Computed values

tetragonal Nb$_{3}$Mn$_{2}$Ag (space group No. 123) was studied in DFT (PBEsol), where its density equals 9.109 g/cm³, its mean distance to the nearest neighbour equals 2.654 Å, its lattice constant a equals 2.960 Å, its lattice constant c equals 10.33 Å and its mean distance from the Nb site to its first shell of neighbours equals 2.705 Å.
Within DFT (PBEsol), hexagonal PtAg$_{3}$ (space group No. 194) (P63/mmc starting geometry) is found to have a formation energy of 0.18 eV/atom.
Within hybrid DFT (HSE06), rhombohedral CaCrF$_{6}$ (space group No. 148) (remark: doubtful: it relaxed to a cell whose proportions differ from the given one's by over 8%) is found to have a volume of 16.4 Å³/atom. In the lab, it shows a volume of 14.54 Å³/atom (diffraction).
Within r²SCANh, cubic strontium nitride fluoride (space group No. 227) is found to have a theoretical band gap of 2.37 eV.
Within DFT (PBEsol), tetragonal La$_{2}$W (space group No. 139) is found to have a density of states within about 0.2 eV of the Fermi level of 1.155 states/eV per atom, a mean Fermi velocity of 3.420 10⁵ m/s, a shear modulus (Hill average) of 7.52 GPa, a Young's modulus (Hill average) of 20.97 GPa, an elastic constant C11 of 74.01 GPa and an elastic constant C12 of 34.68 GPa.
Within hybrid DFT (HSE06), Li2LaYS4 (space group I-4m2) (on the lattice of Li2YLuS4) is found to have an onset of strong absorption (10 per μm) of 3.553 eV, a reflectance at 589 nm of 18.77 %, a refractive index at 589 nm of 2.529, an extinction coefficient at 589 nm of 0.000, a refractive index at 193 nm of 2.409 and an extinction coefficient at 193 nm of 1.467.
Within DFT-LDA, monoclinic Sr$_{2}$HfPtO$_{6}$ (space group No. 12) (pressure: 20 GPa) is found to have a theoretical band gap of 1.98 eV.
tetragonal AlHfTaO$_{6}$ (space group No. 102) was studied in MACE-MPA-0 (machine-learned potential), where its volume equals 11.3 Å³/atom.
Within hybrid DFT (HSE06), trigonal MgCd$_{3}$SSe$_{3}$ (space group No. 156) is found to have a theoretical band gap of 2.05 eV.
monoclinic C$_{6}$Cl$_{4}$S$_{4}$ (space group No. 14) was studied in r²SCAN+rVV10, where its volume equals 19.6 Å³/atom.
Within PBEsol+DMFT, orthorhombic Ni$_{3}$O$_{4}$ (space group No. 65) ((001)-plane biaxial strain: +3%, cell clamped out of plane) is found to have a largest lasting moment of a d shell in the paramagnet of 1.857 μB and a largest instantaneous moment of a d shell of 1.899 μB.
Within DFT (r2SCAN), SrCa2PbTe4 (space group P2/m) is found to have a volume of 34.6 Å³/atom.
CdAl2Te4 (space group P-42m) (on the lattice of ZnAl2Te4) was studied in SCAN0, where its theoretical smallest direct gap equals 3.084 eV.
Within DFT (PBEsol), monoclinic MgCd$_{3}$S$_{2}$TeSe (space group No. 6) is found to have a formation energy of -0.68 eV/atom.
orthorhombic Hf$_{4}$FeCu$_{3}$ (space group No. 47) ((001)-plane biaxial strain: +0.8%) was studied in DFT (PBEsol), where its density of states within about 0.2 eV of the Fermi level equals 0.992 states/eV per atom, its energy relative to the unstrained cell equals 1.351 meV/atom and its mean in-plane stress, positive in tension equals 1.798 GPa.
Within DFT (r2SCAN), rhombohedral AgVF$_{6}$ (space group No. 148) is found to have an elastic constant C33 of 31.06 GPa, an elastic constant C44 of 16.48 GPa, a Poisson's ratio (Hill average) of 0.309, a longitudinal speed of sound in a polycrystal of 2.770 km/s, a transverse speed of sound in a polycrystal of 1.456 km/s and an elastic Debye temperature of 202.7 K.
Be2Zn3Se3Te2 (space group R3m) was studied in DFT (r2SCAN), where its formation energy equals -0.69 eV/atom.
trigonal RbNaPb$_{2}$P$_{2}$ (space group No. 156) was studied in DFT (PBEsol), where its bulk modulus equals 25 GPa.
Within DFT (PBEsol), orthorhombic La$_{2}$Ni$_{3}$ (space group No. 64) (+1% [001] uniaxial strain) is found to have a density of states within about 0.2 eV of the Fermi level of 0.844 states/eV per atom, an energy relative to the unstrained cell of 0.209 meV/atom and a uniaxial stress, positive in tension of 0.405 GPa.
In5As3S3 (space group Pmm2) was studied in DFT (PBEsol) (remark: doubtful: the gap is so narrow that the bands may be inverted), where its mean electron effective mass equals 0.06 m_e.
monoclinic Ca$_{3}$In$_{2}$Ge$_{4}$ (space group No. 12) was studied in DFT (PBEsol), where its volume equals 23.6 Å³/atom.
Within DFT (r2SCAN), Mg4AgAl3 (space group P4/mmm) is found to have a volume of 18.7 Å³/atom.
Within hybrid DFT (HSE06), Sn3Si3N8 (space group C2) (+1% uniaxial strain along [001]) is found to have a mean electron effective mass of 0.29 m_e.
Within mTASK, cubic Zr$_{4}$Au$_{4}$AlGa$_{3}$ (space group No. 215) (+3% [001] uniaxial strain) is found to have an onset of strong absorption (10 per μm) of 1.516 eV, a reflectance at 589 nm of 49.09 %, a refractive index at 589 nm of 5.285, an extinction coefficient at 589 nm of 1.424, a refractive index at 193 nm of 1.552 and an extinction coefficient at 193 nm of 1.862.